First-principles data

| formula | symmetry | case | method | remark | result | experimental value |
|---|---|---|---|---|---|---|
| KAg₂SbS₄ | I-42m | - | RPBE | - | volume per atom 28.4 A^3/atom | volume = 25.01 Å³/atom (diffraction) |
| Nb₂AlC MAX phase | P6₃/mmc | - | OFR2 | - | a-axis lattice constant 3.099 Å; c-axis length 13.895 Å | a = 3.107, c = 13.888 Å (polycrystal, aluminium-poor samples) |
| KSb₅S₈ | Pc | cell and ions relaxed in r2SCAN+rVV10 | r2SCAN0 | - | computed lowest direct bandgap 3.02 eV | optical gap = 1.82 eV (crystalline) |
| RbInS₂ | C2/c | - | r2SCAN | - | a-axis lattice constant 11.192 Å; unit cell dimension b 11.192 Å; c-axis length 15.739 Å; lattice parameter β 100.24 deg | a = 11.065, b = 11.064, c = 15.58 Å (single crystal, 153 K, single-crystal X-ray diffraction, on the paper's own axes) |
| bcc iron | Im-3m | - | r2SCAN | - | longitudinal wave velocity v_l 5.81 km/s; shear-wave speed 2.91 km/s; Debye temperature 420 K | longitudinal speed of sound = 5.94 km/s (polycrystal), transverse speed of sound = 3224 m/s, or 3.224 km/s (293 K, soft iron), Debye temperature = 453 K (calorimetric, heat capacity Debye fit) |
| MnBr2 | P-3m1 | - | revTPSS | it relaxed far from the starting structure | volume per atom 33.6 A^3/atom | - |
| Yb2Ni12P7 | P-6 | - | PBE+D3 | - | net spin moment 0.00 μB per atom | - |
| double perovskite Cs2NaFeCl6 | Fm-3m | - | r2SCAN | - | a-axis lattice constant 10.376 Å | a = 10.333 Å (X-ray powder diffraction) |
| NaCl-type rubidium bromide | - | - | r2SCAN+rVV10, at 300 K with vibrations | - | volume per atom 41.3 A^3/atom | volume = 40.65 Å³/atom (diffraction) |
| 2H-tin disulfide | P-3m1 | - | r2SCAN+D3 | - | electronic part of the relative permittivity (ε_el) 6.72 | electronic permittivity = 7.6 (in the basal plane) |
| CdI2-type titanium dichloride | P-3m1 | - | r2SCAN | - | Ti spin moment 1.44 μ_B | - |
| InCl3 | C2/m | - | r2SCANh | - | computed lowest direct bandgap 5.12 eV | - |
| villiaumite (sodium fluoride) | - | r2SCAN-optimized structure | PBE0 | - | computed lowest direct bandgap 9.40 eV | band gap = 11.6 eV (NaCl structure) |
| ceria (CeO₂) | - | - | r2SCANh | - | computed lowest direct bandgap 3.26 eV | smallest direct gap = 3.27 eV (cubic fluorite, powder, UV-vis absorption) |
| perovskite potassium cobalt fluoride | - | - | r2SCAN+D3 | in its own antiferromagnetic order | net spin moment 0.00 μB per atom | - |
| Ni2TiIn | Fm-3m | - | revTPSS | - | ΔH_f -0.38 eV per atom | formation enthalpy = -114 kJ/mol (298 K, direct reaction calorimetry) |
| cadmium antimonide (CdSb) | Pbca | - | vdW-DF2 | - | bulk modulus B 26 GPa | - |
| SrZrO3 | Pnma | - | HSE06 | - | computed energy gap 5.32 eV | - |
| CeIn₃ | Pm-3m | - | r2SCAN+rVV10 | - | a-axis lattice constant 4.666 Å | a = 4.689 Å (powder, graphical extrapolation to 293 K, X-ray diffraction) |
| zinc-blende HgSe | F-43m | - | HSEsol | - | ΔH_f -0.32 eV per atom | formation enthalpy = -10.4 kcal/mol (298 K) |
| K2NiF4-type Ba₂ZrS₄ | - | - | HSE06+D3 | - | a-axis lattice constant 4.905 Å; c-axis length 15.536 Å | a = 4.854, c = 15.911 Å (single crystal, 100 K, single-crystal X-ray diffraction) |
| inverse Heusler Fe₂CoGa | - | - | vdW-DF2 | - | volume per atom 12.6 A^3/atom | Fe2CoGa (Fm-3m): volume = 11.99 Å³/atom (diffraction) |
| B1 lanthanum nitride | - | - | RPBE | - | longitudinal wave velocity v_l 5.52 km/s; shear-wave speed 3.12 km/s; Debye temperature 386 K | Debye temperature = 300 K (B1, calorimetric, computed per mole of metal atoms only, low-temperature specific heat) |
| gamma-germanium nitride | Fd-3m | - | BLYP | - | a-axis lattice constant 8.413 Å | a = 8.213 Å (γ, spinel) |